Calculated properties

compound & symmetry & system & theory & volume [Å³ per atom] & measured \\
\hline
CuGaO4Sn2 & C2/m & ε_[001] = +2%, uniaxial & HSE12s & 14.4 & - \\
Al2CdS4 & R-3m & - & rVV10 & 22.0 & Al2CdS4 (I-4): volume 22.82 Å³/atom (diffraction) \\
SSe2Sr3 & P-3m1 & - & PBEsol & 28.7 & - \\
Ag2LaY3 & P4/mmm & - & r2SCAN & 27.8 & - \\
AgGaSe2 & R-3m & - & PBEsol & 23.4 & AgGaSe2 (I-42d): volume 24.42 Å³/atom (diffraction) \\
O5Sr2Y2 & C2/m & - & r2SCAN & 16.0 & - \\
BaSrCu4O4 & I-4m2 & - & PET-OMAD-S (machine-learned potential) & 15.3 & - \\
As3SbSn2Zn2 & C2 & ε_biax = -0.8% in the (001) plane & HISS & 26.2 & - \\